Calculated properties

At the r2SCAN+rVV10 level, As2O3 in #43 shows a mean atomic volume of 17.6 Å3/atom. In experiments on As2O3 (P21/c), the volume is 15.74 Å³/atom (diffraction).

At the r2SCAN+rVV10 level, ordered K0.5Na0.5LaO2 in #51 shows a mean atomic volume of 17.5 Å3/atom.

At the r2SCAN level, CuNiSc3Si in #11 shows a mean atomic volume of 17.6 Å3/atom.

At the r2SCAN+rVV10 level, As2BaRb4 in #62 shows a mean atomic volume of 43.1 Å3/atom.

At the r2SCAN+rVV10 level, F2Zn in #205 shows a mean atomic volume of 10.4 Å3/atom. Measurements on F2Zn (P42/mnm) find a volume of 11.56 Å³/atom (293 K, diffraction).

According to r2SCAN+U+rVV10, AgCl6Cs2Fe double perovskite has a mean atomic volume of 26.4 Å3/atom.

According to r2SCAN, EuGaO4P in #11 has a mean atomic volume of 16.5 Å3/atom.

At the PBE level, Ni3Sc2Si in #194 shows a mean atomic volume of 13.9 Å3/atom.

At the r2SCAN+U level, Br6CuLi2Mn in #1 shows a mean atomic volume of 24.0 Å3/atom.

At the r2SCAN level, GdLuO2Se in #64 shows a mean atomic volume of 17.4 Å3/atom.

At the r2SCAN+U level, FOV in #31 shows a mean atomic volume of 11.0 Å3/atom.

At the r2SCAN level, PaNiC2 in P4/nmm shows a mean atomic volume of 11.6 Å3/atom.

According to r2SCAN+rVV10, I6Mg2Pb in #162 has a mean atomic volume of 37.5 Å3/atom.

According to r2SCAN, BRh3Sc in #6 has a mean atomic volume of 14.3 Å3/atom. In experiments on BRh3Sc (Pm-3m), the volume is 13.56 Å³/atom (diffraction).

According to LAK, BaLiP in #187 has a mean atomic volume of 25.9 Å3/atom.

At the r2SCAN level, K2Zn2W3O12 in P1 shows a mean atomic volume of 16.0 Å3/atom.